DFT-PBE predicts that ordered In0.625Ga0.375N (space group P-4) (+1% biaxial strain in the (001) plane) has a calculated band gap of 0.00 eV.

DFT (LDA) gives HfTiN (space group Pm) (remark: doubtful: it includes the strain energy of another functional's geometry) a formation energy of -1.72 eV per atom.

WC gives bismuth aluminum iron oxide (Bi2AlFeO6) (space group Amm2) a calculated band gap of 0.93 eV.

GW (G0W0@PBE) gives rubidium cadmium fluoride (space group Pm-3m) (on the lattice of CsCdF3) a calculated band gap of 5.86 eV.

HSEsol gives FeSb2S4 (space group Pnma) (at 3 GPa) (remark: doubtful) a calculated minimum direct band gap of 1.784 eV.

WC gives ZrSiC2 (space group R3m) (remark: doubtful: it includes the strain energy of another functional's geometry) a formation energy of 0.01 eV per atom.

MEAM (force field) gives Fe2Co3Ni3 intermetallic (space group Pmmm) (+4.5% biaxial strain in the (001) plane) a V/N of 11.6 A^3/atom.

PBE+D4 predicts that Ga2AlNAs2 (space group I-4m2) (remark: doubtful) has an arithmetic mean of the Voigt and Reuss shear moduli of 46.14 GPa, an E_Hill of 118.2 GPa, a C11 of 161.3 GPa, a C12 of 42.28 GPa, a C13 of 65.96 GPa and a C33 of 138.8 GPa.

DFT-PBEsol predicts that indium arsenide (space group P6_3mc) (on the lattice of InSb) has a lowest ω_opt(Γ) (< 0 if imaginary) of 45.86 cm^-1.

DFT-PBEsol gives CaMg2Bi2 intermetallic (space group P-3m1) (+3% uniaxial strain along [0001]) a V/N of 30.0 A^3/atom. Experimentally, unstrained CaMg2Bi2 (P-3m1) has a volume of 29.57 Å³/atom (173 K, diffraction).

DFT-r2SCAN gives hexagonal InNi2 (space group P6_3/mmc) a V/N of 13.6 A^3/atom. In the lab, it shows a volume of 12.97 Å³/atom (diffraction).

DFT (LDA) predicts that potassium manganese oxide (K2Mn2O3) (space group P2_1/c) (-0.75% biaxial strain in the (100) plane) has a total magnetic moment per atom of 1.43 μB per atom.

DFT-PBEsol gives indium gallium antimonide (In2GaSb3) (space group Imm2) (+0.8% uniaxial strain along [010]) a strain energy of 0.295 meV/atom and a uniaxial stress (tension positive) of 0.510 GPa.

r2SCAN+D3(BJ) gives ordered InSe0.25S0.75 (space group P-3m1) (+1% biaxial strain in the (0001) plane) a conduction-band effective mass of 0.15 mₑ.

r2SCAN+D3(BJ) predicts that ordered ZnS0.5Se0.5 (space group P3m1) (at 2 GPa) has a V/N of 20.3 A^3/atom.

DFT-PBEsol predicts that indium iron oxide (InFeO3) (space group Pm-3m) has a DOS within ~0.2 eV of EF of 0.463 states/eV per atom, a spin polarization near the Fermi level of -48.03 % and a highest spin magnetic moment among all atomic sites of 2.566 Bohr magnetons.